Simulation summary

When FeMnNi6 [Fm-3m, No. 225] is calculated with DFT (LDA), the average DOS within approximately ±0.4 eV of the Fermi level is 0.994 states/eV per atom, the spin polarization near E_F is -14.52 % and the maximum local spin moment is 2.962 μB. When Na2NbO6Ta [R3, No. 146] is calculated with DFT-r2SCAN, the computed widest band gap in the vicinity of the Fermi level is 4.790 eV and the computed E_LUMO − E_HOMO is 4.790 eV. When CaCl4Mg [C2/m, No. 12] is calculated with r²SCAN+rVV10, the computed widest band gap in the vicinity of the Fermi level is 5.704 eV and the computed E_LUMO − E_HOMO is 5.704 eV. We ran PET-OMAD-S (machine-learned potential) on C4HfMo2Ti [C2/m, No. 12] and found that its incompressibility is 273 GPa. When a N_O center (next to 2 Ge and 1 Si) in GeO4Si [Cmmm, No. 65] (1 in 16) is calculated with DFT (LDA), the computed widest band gap in the vicinity of the Fermi level is 2.275 eV and the computed E_LUMO − E_HOMO is 0.315 eV. When YIn2N3 [P-3m1] is calculated with DFT-PBE, the unit-cell parameter a is 3.409 angstrom, the unit cell dimension c is 8.117 angstrom, the D_calc is 7.331 g cm⁻³, the average nearest-neighbour interatomic distance is 2.387 angstrom and the shortest interatomic contact is 2.385 angstrom. We ran DFT-PBEsol on a (111) slab of AuCu3-type In3Sc (12.9 Å film) and found that its average nearest-neighbour interatomic distance is 3.072 angstrom, its film thickness t from the outermost nuclear positions is 10.69 angstrom and its shortest interatomic contact is 2.999 angstrom. When Mg0.25Zn0.75O (alloy, wurtzite, P63mc) is measured, the band gap is 3.8 eV (film, 300 K, optical absorption). We ran DFT-PBE on a F_O center (site 1 of 4) in MgO4Zn3 [P3m1, No. 156] (1 in 16) and found that its computed widest band gap in the vicinity of the Fermi level is 0.920 eV and its computed E_LUMO − E_HOMO is 0.000 eV.